DFT results

Within mBJ, an Au atom occupying a Ta lattice site in M-type yttrium tantalate (1 in 4) (remark: doubtful) is found to have a theoretical largest eigenvalue gap in the neighborhood of the Fermi level of 2.434 eV. Experiment gives undoped YTaO4 (C2/c) a band gap of 5.0 eV (transmittance).
The neutral S self-interstitial in Mg2STe (space group No. 122) (32-atom cell) was studied in GGA-PBEsol, where its theoretical largest eigenvalue gap in the neighborhood of the Fermi level equals 1.863 eV and its theoretical electronic gap between occupied and empty levels equals 1.863 eV.
Within BLYP, a Ti atom occupying a Mn lattice site in magnesium manganite (space group No. 70) (1 in 8) (remark: doubtful) is found to have a theoretical largest eigenvalue gap in the neighborhood of the Fermi level of 0.341 eV.
Within evGW@r2SCAN, a Se atom occupying an O lattice site in scheelite-type calcium molybdate (1 in 16) is found to have a theoretical largest eigenvalue gap in the neighborhood of the Fermi level of 4.798 eV and a theoretical electronic gap between occupied and empty levels of 4.798 eV. Measurements on undoped CaMoO4 (I41/a) find a band gap of 4.76 eV (single crystal, optical absorption edge).
Within GGA-PBEsol, a neutral vacant S site (site 1 of 5) in MgHg2Zn2S5 (space group No. 160) (30-atom cell) is found to have a theoretical largest eigenvalue gap in the neighborhood of the Fermi level of 0.377 eV and a theoretical electronic gap between occupied and empty levels of 0.377 eV.
Within DSH, neutral antisite Al on the Ga sublattice (site 2 of 3) in Ga6AlAs7 (space group No. 5) (56-atom cell) is found to have a theoretical largest eigenvalue gap in the neighborhood of the Fermi level of 1.883 eV and a theoretical electronic gap between occupied and empty levels of 1.883 eV.
A Na atom occupying a Rb lattice site (9-fold site) in RbBr4 (space group No. 1) (1 in 6) was studied in HSE, where its theoretical largest eigenvalue gap in the neighborhood of the Fermi level equals 3.291 eV and its theoretical electronic gap between occupied and empty levels equals 3.291 eV.
Sb substituting for Se (site 1 of 6) in a sheet of WMo4S4Se6 (1 in 12) was studied in HISS (remark: doubtful: a hybrid seldom loses a moment, so this one has probably kept a false state from its start), where its theoretical largest eigenvalue gap in the neighborhood of the Fermi level equals 1.733 eV, its theoretical electronic gap between occupied and empty levels equals 0.000 eV, its net magnetic moment of the simulation cell (spin only) equals 0.000 μ_B and its maximum spin magnetic moment on a single atom equals 0.227 μ_B.
Within HSE, a Zn atom occupying a Cu lattice site in a sheet of CuC4N2H4Cl2 (1 in 4) is found to have a theoretical largest eigenvalue gap in the neighborhood of the Fermi level of 3.120 eV and a theoretical electronic gap between occupied and empty levels of 3.120 eV.
Within r2SCAN+D3(BJ), a B atom occupying a Si lattice site in MgZnSiO4 (space group No. 12) (1 in 4) is found to have a theoretical largest eigenvalue gap in the neighborhood of the Fermi level of 3.899 eV and a theoretical electronic gap between occupied and empty levels of 0.226 eV.
A vanadium atom occupying a P lattice site in silver thiophosphate (space group No. 31) (1 in 4) was studied in HSE, where its theoretical largest eigenvalue gap in the neighborhood of the Fermi level equals 1.853 eV and its theoretical electronic gap between occupied and empty levels equals 1.853 eV. When undoped Ag3PS4 (Pmn21) is measured, the band gap is 2.43 eV (powder, diffuse reflectance).
Within DD-RSH-CAM, the neutral S self-interstitial in Na2Nb2Se3S (space group No. 156) (32-atom cell) is found to have a theoretical largest eigenvalue gap in the neighborhood of the Fermi level of 0.967 eV and a theoretical electronic gap between occupied and empty levels of 0.967 eV.